First-principles data

1. CaMg5ZnCu in C2/m: HSE12s D(E) averaged from about 0.4 eV below to about 0.4 eV above E_F 0.393 states/eV per atom
2. AlFe in Pm-3m: GGA-PBEsol D(E) averaged from about 0.4 eV below to about 0.4 eV above E_F 1.169 states/eV per atom, spin polarization P close to the Fermi level -59.36 %, maximum site-projected spin moment 0.723 μ_B [expt.: ordered moment = 0 μB (for Fe)]
3. Ti2SnMoS8 in Pmm2: r²SCAN+rVV10 D(E) averaged from about 0.4 eV below to about 0.4 eV above E_F 0.451 states/eV per atom
4. LuSc5SiSe3S2 in Cm: optB88-vdW D(E) averaged from about 0.4 eV below to about 0.4 eV above E_F 0.465 states/eV per atom